{"formula": "tetragonal scandium niobium vanadium silicide (Sc4NbV3Si4)", "sg": "#121", "xc": "DFT-r2SCAN", "formation energy [eV per atom]": -0.69}
{"formula": "tetragonal indium gallium phosphide (In2GaP3)", "sg": "#119", "case": "under biaxial strain of -1.5% in the (001) plane", "xc": "mBEEF", "energy relative to the unstrained cell [meV/atom]": 3.802, "mean in-plane stress, positive in tension [GPa]": -1.954}
{"formula": "monoclinic PbS2Se2Sn2Zn", "sg": "#10", "xc": "DFT-HSE06", "formation energy [eV per atom]": -0.39}
{"formula": "orthorhombic silver nickel tin sulfide (Ag2NiSnS4)", "sg": "#42", "xc": "BEEF-vdW", "formation energy [eV per atom]": -0.25}
{"formula": "cubic intermetallic ScPdPtZn", "sg": "#216", "xc": "PBEsol+DMFT", "largest lasting moment of a d shell in the paramagnet [μB]": 0.001, "largest instantaneous moment of a d shell [μB]": 0.674, "mass enhancement of the quasiparticles": 1.004}
{"formula": "orthorhombic molybdenum sulfide (MoS3)", "sg": "#74", "case": "under biaxial strain of -2% in the (001) plane", "xc": "DFT-PBEsol", "theoretical band gap [eV]": 0.00}
{"formula": "Hf3NbCN3", "sg": "Pmmm", "xc": "r2SCAN+SOC", "density of states within about 0.2 eV of the Fermi level [states/eV per atom]": 0.295}
{"formula": "RbAuSe", "sg": "Cmcm", "xc": "DFT-PBEsol", "highest zone-centre vibration of the computed cell [cm⁻¹]": 234.7}
{"formula": "CsClF6", "sg": "R-3m", "xc": "PET-MAD-S 1.6+D3(BJ) (machine-learned potential)", "lowest optical phonon at the zone centre (negative if imaginary) [cm⁻¹]": 53.05}
{"formula": "Li3TaS3Te", "sg": "R3m", "xc": "DFT-HSE06", "theoretical band gap [eV]": 3.47}
{"formula": "orthorhombic ordered In0.5Ga0.5As0.75Sb0.25", "sg": "#35", "xc": "optB88-vdW", "highest zone-centre vibration of the computed cell [cm⁻¹]": 217.5}
{"formula": "rocksalt SeZn", "case": "under biaxial strain of +2% in the (001) plane", "xc": "PET-OMat-S (machine-learned potential)", "volume [Å³ per atom]": 19.9, "lab value": "unstrained SeZn (F-43m): volume 22.55 Å³/atom (diffraction)"}
{"formula": "8H-CSi", "case": "+1% biaxial (0001) strain at constant perpendicular cell length", "xc": "DFT-HSE06", "theoretical smallest direct gap [eV]": 3.874, "lab value": "unstrained CSi (3C, F-43m): smallest direct gap 6.0 eV (298 K)"}
{"formula": "rock-salt SnTe", "sg": "Fm-3m", "case": "-1.5% uniaxial strain along [001]", "xc": "DFT-r2SCAN", "volume [Å³ per atom]": 31.6, "lab value": "unstrained SnTe (Fm-3m): volume 31.55 Å³/atom (diffraction)"}
{"formula": "rhombohedral Na2O6SiTe", "sg": "#146", "xc": "DFT-PBEsol", "elastic constant C33 [GPa]": 115.0, "elastic constant C44 [GPa]": 27.86, "Poisson's ratio (Hill average)": 0.272, "longitudinal speed of sound in a polycrystal [km/s]": 6.110, "transverse speed of sound in a polycrystal [km/s]": 3.420, "elastic Debye temperature [K]": 501.7}
{"formula": "monoclinic Ca3GeO8Sr3", "sg": "#12", "case": "under biaxial strain of +3% in the (001) plane", "xc": "SG4", "theoretical smallest direct gap [eV]": 2.152}
{"formula": "rhombohedral CdInPSe", "sg": "#160", "xc": "DFT (LDA)", "theoretical smallest direct gap [eV]": 0.427}
{"formula": "In3AsS3", "sg": "Cm", "xc": "MACE-MPA-0+D3(BJ) (machine-learned potential)", "volume [Å³ per atom]": 27.4}
{"formula": "cubic nickel antimonide (Ni3Sb)", "sg": "#221", "xc": "HISS", "volume [Å³ per atom]": 12.2, "lab value": "Ni3Sb (Pmmn): volume 13.02 Å³/atom (diffraction)"}
{"formula": "Cs", "sg": "R-3m", "xc": "TM", "density of states within about 0.2 eV of the Fermi level [states/eV per atom]": 1.318, "mean Fermi velocity [10⁵ m/s]": 5.225, "Drude plasma energy (mean over directions) [eV]": 3.009, "Drude plasma energy (in the basal plane) [eV]": 3.003, "Drude plasma energy (along c) [eV]": 3.022, "resistivity times mean free path, ρλ (mean over directions) [10⁻¹⁶ Ω m²]": 29.14}
{"formula": "hexagonal hafnium silver tin nitride (Hf4AgSnN2)", "sg": "#187", "xc": "DFT (LDA)", "remark": "doubtful: it includes the strain energy of another functional's geometry", "formation energy [eV per atom]": -1.18}
{"formula": "Hf2SnS2Se4", "sg": "P3m1", "case": "+3% biaxial strain in the (0001) plane", "xc": "rVV10", "volume [Å³ per atom]": 26.1}
{"formula": "monoclinic ordered ZnGeP1.5Sb0.5", "sg": "#5", "case": "uniaxial [010] strain of -2.4%", "xc": "PET-MAD-S 1.6 (machine-learned potential)", "remark": "without LO-TO splitting", "highest zone-center phonon [cm⁻¹]": 360}
{"formula": "FeNbF6", "sg": "Fm-3m", "xc": "PBEsol+SOC", "magnetic moment [μB per atom]": 0.38}
{"formula": "AgCu2I4", "sg": "P-42m", "case": "+1.2% biaxial strain in the (001) plane", "xc": "DFT-PBEsol", "energy relative to the unstrained cell [meV/atom]": 0.729, "mean in-plane stress, positive in tension [GPa]": 0.335}
{"formula": "cubic intermetallic CuZnIn", "sg": "#216", "case": "with the lattice vectors of PtZnIn", "xc": "DFT-r2SCAN", "phonon-limited resistivity at 300 K [μΩ cm]": 7.3}
{"formula": "LuScO2", "sg": "R-3m", "xc": "SevenNet-l3i5 (machine-learned potential)", "bulk modulus [GPa]": 98}
{"formula": "Ta2NbRu", "sg": "P4/mmm", "case": "-2.25% biaxial strain in the (100) plane", "xc": "DFT-r2SCAN", "volume [Å³ per atom]": 16.3}
{"formula": "tetragonal intermetallic WRu2Ni", "sg": "#123", "case": "uniaxial [001] strain of -2%", "xc": "MACE-MPA-0 (machine-learned potential)", "remark": "without LO-TO splitting", "highest zone-center phonon [cm⁻¹]": 211}
{"formula": "tetragonal titanium germanide (Ti2Ge)", "sg": "#139", "xc": "DFT-PBEsol", "resistivity times mean free path, ρλ (in the basal plane) [10⁻¹⁶ Ω m²]": 29.12, "resistivity times mean free path, ρλ (along c) [10⁻¹⁶ Ω m²]": 14.39}
{"formula": "hcp Al", "sg": "#194", "case": "[1-100]–[0001] shear strain: +2.4%", "xc": "DFT-r2SCAN", "remark": "without LO-TO splitting", "highest zone-center phonon [cm⁻¹]": 340}
{"formula": "In3GaBi4", "sg": "P-43m", "xc": "BEEF-vdW", "density of states within about 0.2 eV of the Fermi level [states/eV per atom]": 0.138}